formula & space group & system & observed & theory & remark & result \\
\hline
C$_{2}$Cl$_{4}$N$_{3}$P & #63 & - & - & LDA & - & hole mass (harmonic mean over directions) 1.859 m_e \\
C$_{8}$O$_{4}$S$_{2}$ & #29 & - & - & rVV10 & - & hole mass (harmonic mean over directions) 2.340 m_e \\
Ge$_{4}$RuP$_{4}$ & #1 & - & - & MS2 & - & hole mass (harmonic mean over directions) 1.247 m_e \\
BaCdTiSe$_{4}$ & #11 & lattice fixed to that of BaSrTiSe$_{4}$ & - & GGA-PBEsol & doubtful: a control may not isolate what it is meant to, or may not be quite as described & hole mass (harmonic mean over directions) 0.866 m_e \\
CdScAlS$_{2}$Te$_{2}$ & #5 & - & - & r²SCAN & - & hole mass (harmonic mean over directions) 0.807 m_e \\
RbZn2Cl5 & C2 & - & - & GGA-PBEsol & doubtful & hole mass (harmonic mean over directions) 1.650 m_e \\
orthorhombic KAlO$_{2}$ & - & - & - & GGA-PBEsol & doubtful & hole mass (harmonic mean over directions) 3.687 m_e \\
ZrS$_{3}$ & #63 & at 1.5 GPa & ZrS3 (P21/m) at ambient pressure: hole mass = 0.49 m_e (along a, nano-ARPES) & TPSS & - & hole mass (harmonic mean over directions) 1.154 m_e \\
delafossite CuGaO$_{2}$ & #166 & applied [1-100]–[0001] shear of +3.38% & - & SOGGA11 & doubtful & hole mass (harmonic mean over directions) 1.030 m_e \\
Mg3Cd2BeSe6 & P3m1 & - & - & GLLB-SC & - & hole mass (harmonic mean over directions) 0.506 m_e \\
CdI$_{2}$ & - & ultrathin sheet & - & LDA & - & hole mass (harmonic mean over directions) 0.606 m_e \\
C$_{8}$H$_{6}$N$_{2}$S$_{6}$ & #14 & at 1 GPa & - & LDA & - & hole mass (harmonic mean over directions) 0.961 m_e \\
Sc2Zn2O5 & P-3m1 & - & - & rev-vdW-DF2 & doubtful & hole mass (harmonic mean over directions) 1.297 m_e \\
Na3TeF & Pm-3m & +1.5% biaxial strain in the (001) plane, other dimensions held & - & revTPSS & - & hole mass (harmonic mean over directions) 0.803 m_e; energy relative to the unstrained cell 0.442 meV/atom; mean in-plane stress, positive in tension 1.075 GPa \\
Cs$_{2}$CuBrCl$_{6}$ & #139 & - & - & HSE06 & doubtful: two programs disagree under PBEsol & hole mass (harmonic mean over directions) 0.975 m_e \\
LiVSe$_{2}$ & #160 & (0001) in-plane biaxial strain of +0.75% & - & r²SCAN & - & hole mass (harmonic mean over directions) 1.225 m_e; energy relative to the unstrained cell 1.056 meV/atom; mean in-plane stress, positive in tension 1.319 GPa \\